DFT results

lanthanum platinum tin silicide (LaPtSnSi) (Cmcm, #63) by HSE06 → density of states within about 0.2 eV of the Fermi energy 0.274 states/eV per atom
L10 CoPt (P4/mmm, #123), sheared by +1.12% between the [100] and [001] axes by LDA → magnetic moment per atom 1.0 Bohr magnetons per atom; vs lab value: unstrained CoPt (P4/mmm): net moment 1.2 μB/atom
SbInO₃ (Cm, #8) by PBEsol (remark: doubtful: it relaxed to a cell whose proportions differ from the given one's by over 8%) → bulk elastic modulus 80 GPa
Sc2GeO5 (C2/c), +2% uniaxial strain along [010], other dimensions held by WC (remark: doubtful) → reciprocal of the direction-averaged inverse hole effective mass 2.734 m_e
C2Cl4N3P (Cmcm) by PET-OMat-S+D3(BJ) (machine-learned potential) → average volume per atom 20 Å^3/atom
Nb₂VPt intermetallic (P4₂/mmc, #131), (001)-layered antiferromagnetic order by r2SCAN (remark: doubtful: it includes the strain energy of another functional's geometry) → ΔE with respect to the FM-initialized state -93.05 meV per V atom
NiAu₈ intermetallic (I4/mmm, #139) by PET-OMat-S (machine-learned potential) → bulk elastic modulus 139 GPa
niobium chromium aluminum silicide (Nb₃CrAl₂Si₂) (P3m1, #156) by HSE06 → calculated bandgap energy 0.0 eV